DFT results

We ran vdW-DF-cx on Zn3P2S8 (P-4n2) and found that its ΔHf is -0.5 eV per atom.
When Tl4PbTe3 (I4/mcm) is calculated with vdW-DF2, the ΔHf is -0.4 eV per atom.
When hexagonal iron germanide is calculated with BLYP, the ΔHf is 0.0 eV per atom.
When Na2Ga2GeS6 (Fdd2) is calculated with LDA, the ΔHf is -0.8 eV per atom.
When Hf2Au (I4/mmm) is calculated with vdW-DF-cx, the ΔHf is -0.5 eV per atom.
We ran vdW-DF3-opt2 on Zr2InC MAX phase and found that its ΔHf is -0.8 eV per atom.
We ran revPBE+D3 on BaSm2ZnO5 (Pnma) and found that its ΔHf is -2.8 eV per atom.
We ran r2SCAN+D3 on B2 PdAl (Pm-3m) and found that its ΔHf is -0.9 eV per atom. Experiment gives PdAl (phase not stated) a formation enthalpy of -0.958 eV/atom.
When NdFeO3 (Pnma) is calculated with PBE, the ΔHf is -2.3 eV per atom. In experiments on it, the formation enthalpy is -1362 kJ/mol, or -2.824 eV/atom (298.15 K).
We ran optB86b-vdW on B2 LuPd and found that its ΔHf is -0.9 eV per atom.
We ran HSE06 on 3R-zirconium dichloride and found that its ΔHf is -1.8 eV per atom. Measurements on ZrCl2 (phase not stated) find a formation enthalpy of -502 kJ/mol (298.15 K).
We ran PBE+D3 on antifluorite Li2Se (Fm-3m) and found that its ΔHf is -1.3 eV per atom. Measurements on Li2Se (Fm-3m) find a formation enthalpy of -1.471 eV/atom (electrochemistry and calorimetry).